Calculated properties

monoclinic ordered SnS₀.₅Se₁.₅ [C2/m, monoclinic] was studied in PET-MAD-S 1.6+D3(BJ) (machine-learned potential), where its shear modulus (Hill average) equals 19.72 GPa, its Young's modulus (Hill average) equals 50.08 GPa and its Poisson's ratio (Hill average) equals 0.270.
Within PET-OMAD-S+D3(BJ) (machine-learned potential), monoclinic AlAs₄Ga₃In₂Sb₂ [C2, monoclinic] is found to have a shear modulus (Hill average) of 26.01 GPa, a Young's modulus (Hill average) of 68.13 GPa, a highest zone-centre vibration of the computed cell of 335.8 cm⁻¹, an energy of mixing from InAl2SbAs2 and InGa2SbAs2 in the Imm2 structure of 6.927 meV/atom, a Poisson's ratio (Hill average) of 0.309 and a Vickers hardness (empirical estimate) of 3.928 GPa.
Within PET-MAD-S 1.6 (machine-learned potential), orthorhombic Ge₃SiSn₂ [Cmc2₁, orthorhombic] is found to have a shear modulus (Hill average) of 37.07 GPa, a Young's modulus (Hill average) of 91.63 GPa, a highest zone-centre vibration of the computed cell of 377.9 cm⁻¹, an energy of mixing from SiGe and SnGe in the P63mc structure of 13.55 meV/atom, a Poisson's ratio (Hill average) of 0.236 and a Vickers hardness (empirical estimate) of 5.597 GPa.
Within PET-OMat-S (machine-learned potential), orthorhombic Al₃HfNi₃Zr₂ [Amm2, orthorhombic] is found to have a shear modulus (Hill average) of 58.59 GPa, a Young's modulus (Hill average) of 153.2 GPa, a highest zone-centre vibration of the computed cell of 328.5 cm⁻¹ and an energy of mixing from ZrNiAl and HfNiAl in the P-62m structure of 0.096 meV/atom.
Within PET-MAD-S 1.6 (machine-learned potential), rhombohedral AlInSe₃ [R32, rhombohedral] is found to have a shear modulus (Hill average) of 27.50 GPa, a Young's modulus (Hill average) of 73.36 GPa, an elastic constant C11 of 118.8 GPa, an elastic constant C12 of 61.82 GPa, an elastic constant C13 of 46.38 GPa and an elastic constant C33 of 116.8 GPa.
Within PBE, tetragonal ordered In₀.₅Ga₀.₅N [P4̄m2, tetragonal] is found to have a shear modulus (Hill average) of 71.66 GPa, a Young's modulus (Hill average) of 184.3 GPa, an energy of mixing from InN and GaN in the F-43m structure of 47.61 meV/atom, a Poisson's ratio (Hill average) of 0.286, a longitudinal speed of sound in a polycrystal of 6.112 km/s and a transverse speed of sound in a polycrystal of 3.347 km/s.
ilmenite-type LiNbO₃ was studied in PET-OMAD-S (machine-learned potential), where its shear modulus (Hill average) equals 36.67 GPa, its Young's modulus (Hill average) equals 96.07 GPa, its elastic constant C11 equals 207.7 GPa, its elastic constant C12 equals 106.3 GPa, its elastic constant C13 equals 22.20 GPa and its elastic constant C33 equals 112.6 GPa. Experimentally, LiNbO3 (R3c) has a shear modulus of 68 GPa and a Young's modulus of 170 GPa.
Hf4TiCrC2N4 [Amm2] was studied in PET-OMat-S (machine-learned potential), where its shear modulus (Hill average) equals 154.7 GPa, its Young's modulus (Hill average) equals 381.0 GPa, its highest zone-centre vibration of the computed cell equals 637.5 cm⁻¹, its energy of mixing from Hf2TiCN2 and Hf2CrCN2 in the I4mm structure equals 8.991 meV/atom, its Poisson's ratio (Hill average) equals 0.231 and its longitudinal speed of sound in a polycrystal equals 6.363 km/s.
Within SevenNet-0 (machine-learned potential), Ga4AlP4N [Cm] is found to have a shear modulus (Hill average) of 29.44 GPa, a Young's modulus (Hill average) of 77.77 GPa, a highest zone-centre vibration of the computed cell of 394.5 cm⁻¹ and an energy of mixing from Ga4AlP5 and Ga4AlN5 in the Imm2 structure of 162.1 meV/atom.
trigonal Ge₂Si₃Sn [P3m1, trigonal] was studied in SevenNet-0 (machine-learned potential), where its shear modulus (Hill average) equals 23.91 GPa, its Young's modulus (Hill average) equals 63.54 GPa, its elastic constant C11 equals 94.66 GPa, its elastic constant C12 equals 46.15 GPa, its elastic constant C13 equals 43.89 GPa and its elastic constant C33 equals 98.62 GPa.
trigonal GdLaO₂S [P3m1, trigonal] was studied in SevenNet-0 (machine-learned potential), where its shear modulus (Hill average) equals 48.33 GPa, its Young's modulus (Hill average) equals 125.4 GPa, its elastic constant C11 equals 164.1 GPa, its elastic constant C12 equals 77.52 GPa, its elastic constant C13 equals 72.72 GPa and its elastic constant C33 equals 154.1 GPa.
Within PET-MAD-S 1.6 (machine-learned potential), tetragonal ordered InTe₀.₅Se₀.₅ [P4/mmm, tetragonal] is found to have a shear modulus (Hill average) of 19.52 GPa, a Young's modulus (Hill average) of 51.25 GPa, an energy of mixing from InTe and InSe in the Fm-3m structure of 24.23 meV/atom, a Poisson's ratio (Hill average) of 0.313, a longitudinal speed of sound in a polycrystal of 3.311 km/s and a transverse speed of sound in a polycrystal of 1.727 km/s.
rhombohedral SbScSeTe₂ [R3m, rhombohedral] was studied in PET-OMat-S+D3(BJ) (machine-learned potential), where its shear modulus (Hill average) equals 20.80 GPa, its Young's modulus (Hill average) equals 52.34 GPa, its elastic constant C11 equals 73.83 GPa, its elastic constant C12 equals 21.17 GPa, its elastic constant C13 equals 20.71 GPa and its elastic constant C33 equals 55.09 GPa.
rock-salt HfN [Fm-3m] was studied in PET-OMAD-S (machine-learned potential), where its shear modulus (Hill average) equals 159.6 GPa, its Young's modulus (Hill average) equals 398.4 GPa, its elastic constant C11 equals 582.4 GPa, its elastic constant C12 equals 104.3 GPa, its elastic constant C44 equals 121.1 GPa and its Poisson's ratio (Hill average) equals 0.248. In experiments on HfN (Fm-3m), the shear modulus is 202 GPa (cubic), the Young's modulus is 530 GPa (fcc), the C11 is 679 GPa (295 K, neutron scattering), the C12 is 119 GPa (295 K, neutron scattering), the C44 is 150 GPa (rock salt) and the Poisson's ratio is 0.25 (cubic).
tetragonal ordered Sn₀.₇₅Ge₀.₂₅S₂ [I4̄2m, tetragonal] was studied in PBE+D3(BJ), where its shear modulus (Hill average) equals 14.67 GPa, its Young's modulus (Hill average) equals 37.60 GPa, its highest zone-centre vibration of the computed cell equals 402.1 cm⁻¹, its energy of mixing from GeS2 and SnS2 in the P42/nmc structure equals 3.608 meV/atom and its Poisson's ratio (Hill average) equals 0.281.
Within MACE-MPA-0 (machine-learned potential), tetragonal NbNiSi [P4₂/mmc, tetragonal] is found to have a shear modulus (Hill average) of 36.92 GPa, a Young's modulus (Hill average) of 102.1 GPa, an elastic constant C11 of 205.8 GPa, an elastic constant C12 of 160.6 GPa, an elastic constant C13 of 109.9 GPa and an elastic constant C33 of 166.9 GPa.
Within MACE-MPA-0 (machine-learned potential), tetragonal GeO₄Th [I4₁/amd, tetragonal] is found to have a shear modulus (Hill average) of 54.54 GPa, a Young's modulus (Hill average) of 145.8 GPa, an elastic constant C11 of 244.1 GPa, an elastic constant C12 of 58.33 GPa, an elastic constant C13 of 109.7 GPa and an elastic constant C33 of 331.6 GPa.
SnGe4C [Cm] was studied in PET-OMat-S (machine-learned potential), where its shear modulus (Hill average) equals 37.45 GPa, its Young's modulus (Hill average) equals 93.69 GPa, its Poisson's ratio (Hill average) equals 0.251, its Vickers hardness (empirical estimate) equals 5.654 GPa, its longitudinal speed of sound in a polycrystal equals 4.563 km/s and its transverse speed of sound in a polycrystal equals 2.631 km/s.
tetragonal Ba₄O₁₂Sn₂TiZr [I4/mmm, tetragonal] was studied in MACE-MPA-0+D3(BJ) (machine-learned potential), where its shear modulus (Hill average) equals 88.20 GPa, its Young's modulus (Hill average) equals 220.6 GPa, its highest zone-centre vibration of the computed cell equals 733.4 cm⁻¹ and its energy of mixing from Ba2TiSnO6 and Ba2ZrSnO6 in the P4/mmm structure equals -1.541 meV/atom.
orthorhombic Co₂NiSi₃Ti₃ [Amm2, orthorhombic] was studied in MACE-MPA-0 (machine-learned potential), where its shear modulus (Hill average) equals 82.32 GPa, its Young's modulus (Hill average) equals 214.9 GPa, its Poisson's ratio (Hill average) equals 0.305, its longitudinal speed of sound in a polycrystal equals 7.167 km/s, its transverse speed of sound in a polycrystal equals 3.793 km/s and its elastic Debye temperature equals 536.2 K.
monoclinic Bi₂Sb₂Se₃Te₃ [C2/m, monoclinic] was studied in PET-MAD-S 1.6+D3(BJ) (machine-learned potential), where its shear modulus (Hill average) equals 17.94 GPa, its Young's modulus (Hill average) equals 45.50 GPa, its highest zone-centre vibration of the computed cell equals 182.5 cm⁻¹, its energy of mixing from Sb4Se3Te3 and Bi4Se3Te3 in the C2/m structure equals -5.405 meV/atom and its Poisson's ratio (Hill average) equals 0.268.
Within r²SCAN, orthorhombic Hg₂S₂TeZn [Imm2, orthorhombic] is found to have a shear modulus (Hill average) of 18.59 GPa, a Young's modulus (Hill average) of 50.16 GPa, a highest zone-centre vibration of the computed cell of 294.5 cm⁻¹, an energy of mixing from Hg2ZnTe3 and Hg2ZnS3 in the Imm2 structure of 23.58 meV/atom, a Poisson's ratio (Hill average) of 0.349 and a longitudinal speed of sound in a polycrystal of 3.424 km/s.
tetragonal ordered ZnS₀.₈Te₀.₂ [I4̄m2, tetragonal] was studied in Stillinger-Weber (force field), where its shear modulus (Hill average) equals 26.64 GPa, its Young's modulus (Hill average) equals 72.60 GPa, its elastic constant C11 equals 159.6 GPa, its elastic constant C12 equals 62.00 GPa, its elastic constant C13 equals 67.60 GPa and its elastic constant C33 equals 99.34 GPa.
NbWTe4 [P-6m2] was studied in rev-vdW-DF2, where its shear modulus (Hill average) equals 26.80 GPa, its Young's modulus (Hill average) equals 65.68 GPa, its elastic constant C11 equals 108.3 GPa, its elastic constant C12 equals 33.72 GPa, its elastic constant C13 equals 16.36 GPa and its elastic constant C33 equals 46.44 GPa.
Within PET-OMat-S (machine-learned potential), SnPtSe4 [Imma] is found to have a shear modulus (Hill average) of 24.23 GPa, a Young's modulus (Hill average) of 59.03 GPa, a Poisson's ratio (Hill average) of 0.218, a longitudinal speed of sound in a polycrystal of 3.193 km/s, a transverse speed of sound in a polycrystal of 1.918 km/s and an elastic Debye temperature of 212.0 K.
orthorhombic CMoNTi₃ [Imm2, orthorhombic] was studied in PET-OMat-S (machine-learned potential), where its shear modulus (Hill average) equals 69.35 GPa, its Young's modulus (Hill average) equals 183.4 GPa, its Poisson's ratio (Hill average) equals 0.323, its longitudinal speed of sound in a polycrystal equals 6.812 km/s, its transverse speed of sound in a polycrystal equals 3.485 km/s and its elastic Debye temperature equals 496.0 K.
rhombohedral CdS₃Te₂Zn₄ [R3m, rhombohedral] was studied in Stillinger-Weber (force field), where its shear modulus (Hill average) equals 35.97 GPa, its Young's modulus (Hill average) equals 95.31 GPa, its elastic constant C11 equals 161.7 GPa, its elastic constant C12 equals 76.80 GPa, its elastic constant C13 equals 56.85 GPa and its elastic constant C33 equals 125.0 GPa.
Within r2SCAN+D4, zinc-blende AsGa [F4̄3m, cubic] is found to have a shear modulus (Hill average) of 48.30 GPa, a Young's modulus (Hill average) of 119.6 GPa, an elastic constant C11 of 123.6 GPa, an elastic constant C12 of 52.34 GPa, an elastic constant C44 of 59.20 GPa and a Poisson's ratio (Hill average) of 0.238. Experimentally, AsGa (F-43m) has a shear modulus of 48.8 GPa (zincblende, isotropic polycrystal average), a Young's modulus of 117 GPa, a C11 of 117.6 GPa (single crystal), a C12 of 53.8 GPa (zinc blende, 300 K), a C44 of 59.5 GPa (298 K) and a Poisson's ratio of 0.29 (sphalerite).
Within PBEsol, orthorhombic AlAsInP [Pmm2, orthorhombic] is found to have a shear modulus (Hill average) of 34.93 GPa, a Young's modulus (Hill average) of 89.82 GPa, a Poisson's ratio (Hill average) of 0.286, a longitudinal speed of sound in a polycrystal of 5.213 km/s, a transverse speed of sound in a polycrystal of 2.854 km/s and an elastic Debye temperature of 328.6 K.
rhombohedral LiNaO₆Ta₂ [R3, rhombohedral] was studied in PBEsol, where its shear modulus (Hill average) equals 38.54 GPa, its Young's modulus (Hill average) equals 100.4 GPa, its elastic constant C11 equals 221.3 GPa, its elastic constant C12 equals 115.7 GPa, its elastic constant C13 equals 25.05 GPa and its elastic constant C33 equals 96.53 GPa.
Within EAM (force field), orthorhombic Mo₃TaW₂ [Cmm2, orthorhombic] is found to have a shear modulus (Hill average) of 122.0 GPa and a Young's modulus (Hill average) of 317.6 GPa.
Within MACE-MPA-0 (machine-learned potential), orthorhombic Al₄Nb₃O₁₆Ta [Immm, orthorhombic] is found to have a shear modulus (Hill average) of 102.8 GPa, a Young's modulus (Hill average) of 262.9 GPa, a highest zone-centre vibration of the computed cell of 788.5 cm⁻¹, an energy of mixing from AlNbO4 and AlTaO4 in the Cmmm structure of -0.214 meV/atom, a Poisson's ratio (Hill average) of 0.279 and a longitudinal speed of sound in a polycrystal of 7.926 km/s.